DFT-PBE gives Cs-I a near-Fermi-level density of states (DOS, window half-width ≈ 0.2 eV) of 1.276 states/eV per atom and an average Fermi velocity of 5.470 10⁵ m/s. PET-MAD-S 1.6+D3(BJ) (machine-learned potential) gives Rb2CsScF6 (space group I4/m) (-1.2% biaxial strain in the (110) plane) an average volume per atom of 19.8 Å³ per atom. DFT-r2SCAN gives Bi$_{3}$Fe$_{2}$NiO$_{9}$ (space group C2/m) a magnetic moment per atom of 0.00 μB/atom. PBE+D3(BJ) predicts that β-tridymite SiO2 (space group P63/mmc) (-1.6% biaxial strain in the (10-10) plane) (remark: doubtful) has a directional harmonic mean hole mass ⟨1/m$_{h}$*⟩⁻¹ of 1.505 m_e. DFT-PBEsol gives an isolated sheet of GeS$_{2}$ a calculated E$_{gap}$ of 1.41 eV. PET-OMAD-S (machine-learned potential) gives rhombohedral CsGeBr3 (space group R3m) (-2% biaxial strain in the (0001) plane) a strain energy per atom of 2.762 meV/atom and an average in-plane normal stress (+ tensile, − compressive) of -0.697 GPa. rVV10 gives FeBr$_{3}$ (space group R$\bar{3}$) (-2.4% biaxial strain parallel to (0001)) (remark: without LO-TO splitting) a highest optical phonon frequency at Γ of 207 cm^-1. optB88-vdW gives Mg$_{5}$Cd$_{2}$O$_{7}$ (space group R$\bar{3}$m) (remark: doubtful) a directional harmonic mean hole mass ⟨1/m$_{h}$*⟩⁻¹ of 0.987 m_e. DFT-r2SCAN gives NbWMoSi$_{6}$ (space group I4mm) a near-Fermi-level density of states (DOS, window half-width ≈ 0.2 eV) of 0.200 states/eV per atom. DFT-PBEsol gives SnSi2C3 (space group P3m1) an average volume per atom of 12.1 Å³ per atom. DFT-PBE predicts that TiWC (space group P3m1) (at 10 GPa) has an average volume per atom of 12.2 Å³ per atom. GW (G0W0 from PBE) gives antifluorite Li$_{2}$Se a calculated direct band gap of 5.152 eV. When GeO2 (P42/mnm) is measured, the volume is 9.26 Å³/atom (diffraction). CHGNet 0.3.0 (machine-learned potential) predicts that rutile GeO$_{2}$ has an average volume per atom of 9.7 Å³ per atom. DFT-PBE gives Cu7In3 (space group C2) a distance from indium to the closest atom in its first coordination shell of 2.673 Å and a distance from indium to the furthest atom in its first coordination sphere of 2.982 Å. RPBE predicts that ordered PbHf$_{0.5}$Ti$_{0.5}$O$_{3}$ (space group I4mm) (+2% biaxial strain parallel to (100)) has a directional harmonic mean hole mass ⟨1/m$_{h}$*⟩⁻¹ of 0.554 m_e. DFT-PBEsol predicts that ordered Hf$_{0.5}$Zr$_{0.5}$NbSi$_{2}$ (space group Pmmm) has a lattice parameter a of 3.693 Å, a lattice constant b of 4.656 Å, a lattice parameter c of 7.589 Å, a calculated density of 7.227 g/cm³, an average nearest-neighbor distance of 2.625 Å and a distance from silicon to the closest atom in its first coordination shell of 2.602 Å.